cubic Gd3SnB (Pm-3m) by r²SCAN -> cell volume per atom 25.9 A^3/atom
monoclinic CsCrF4 (C2/c) by r2SCAN+U -> cell volume per atom 19.2 A^3/atom; vs expt.: CsCrF4 (P-62m): volume 17.28 Å³/atom (293 K, diffraction)
rhombohedral Mg4MnO5 (R-3m) by r2SCAN+U -> cell volume per atom 9.6 A^3/atom
hexagonal Li15Sn2Si (P6/mmm) by r²SCAN -> cell volume per atom 16.9 A^3/atom
orthorhombic TiVNi2Si2 (Pmn21) by r²SCAN -> cell volume per atom 12.5 A^3/atom
cubic Th2SbTe (Fm-3m) by r²SCAN -> cell volume per atom 28.8 A^3/atom
Na2RuNbO6 (Fm-3m) by r²SCAN -> cell volume per atom 11.7 A^3/atom
tetragonal AcMnSi (P4/nmm) by r²SCAN -> cell volume per atom 24.6 A^3/atom
orthorhombic IrVO4 (Pnc2) by r2SCAN+rVV10 -> cell volume per atom 10.1 A^3/atom
K2NaScAs2 (Ibam) by HSEsol -> cell volume per atom 28.7 A^3/atom
orthorhombic strontium hydroxide (Sr(OH)2) (Pnma) by GGA-PBE -> cell volume per atom 12.1 A^3/atom
rhombohedral YAl(BO3)2 (R-3) by GGA-PBE -> cell volume per atom 10.0 A^3/atom
monoclinic Hf3Ta2Ge3C (C2/m) by r²SCAN -> cell volume per atom 16.1 A^3/atom
trigonal Gd3Au2In (P-3m1) by r²SCAN -> cell volume per atom 24.7 A^3/atom
orthorhombic potassium auride (KAu) (Pnma) by GGA-PBE -> cell volume per atom 33.9 A^3/atom
C15 CeNi2 by r²SCAN -> cell volume per atom 15.1 A^3/atom; vs expt.: volume 15.71 Å³/atom (diffraction)
cubic Mn3ZnC (Pm-3m) by r²SCAN -> cell volume per atom 12.5 A^3/atom
monoclinic ZrTi2S6 (P21/m) by r2SCAN+rVV10 -> cell volume per atom 20.5 A^3/atom
orthorhombic RuBr2Cl2 (Cmmm) by r2SCAN+rVV10 -> cell volume per atom 25.0 A^3/atom
YbAuIn (P-62m) by r²SCAN -> cell volume per atom 23.0 A^3/atom; vs expt.: volume 23.06 Å³/atom (293 K, diffraction)
monoclinic ordered Cs0.5Li0.5FeS2 (Cm) by r²SCAN -> cell volume per atom 28.4 A^3/atom
TiNbMo (P-3m1) by r²SCAN -> cell volume per atom 16.7 A^3/atom
monoclinic lithium chloride monoammoniate (Li(NH3)Cl) (P21) by r2SCAN+rVV10 -> cell volume per atom 11.4 A^3/atom
cubic KPd3Si (Pm-3m) by GGA-PBE -> cell volume per atom 20.6 A^3/atom